Calculated properties

At the vdW-DF-cx level, SnTe (R-3m) shows a volume of 32 Å³/atom. In the lab, SnTe (Fm-3m) shows a volume of 31.11 Å³/atom (diffraction). At the DFT (r2SCAN) level, Cu8P (Cmcm) shows a volume of 12 Å³/atom. According to DFT (r2SCAN), Pt2Cu2Ga (I4/mmm) has a volume of 13 Å³/atom. According to DFT (r2SCAN), TlScTe3 (P21/c) has a volume of 35 Å³/atom. At the DFT (r2SCAN) level, Rh$_{5}$Sr$_{2}$B$_{4}$ (No. 69) shows a volume of 14 Å³/atom. Experimentally, Rh5Sr2B4 (Fmmm) has a volume of 14.64 Å³/atom (diffraction). At the DFT (r2SCAN) level, BiNaTeS (No. 160) shows a volume of 28 Å³/atom. According to DFT (PBEsol), ScSr$_{2}$AsO$_{6}$ (No. 148) has a volume of 12 Å³/atom. At the r2SCAN+rVV10 level, In$_{4}$Te$_{3}$ (No. 58) shows a volume of 32 Å³/atom. In the lab, In4Te3 (Pnnm) shows a volume of 31.62 Å³/atom (diffraction). According to DFT (r2SCAN), Mg$_{5}$Ca$_{7}$Te$_{4}$O$_{24}$ (No. 1) has a volume of 12 Å³/atom. At the r2SCAN+rVV10 level, BaAg2Se2 (P-3m1) shows a volume of 26 Å³/atom. According to rev-vdW-DF2, TiHO (No. 59) has a volume of 11 Å³/atom. At the r2SCAN+rVV10 level, Li$_{6}$RbTe (No. 123) shows a volume of 31 Å³/atom.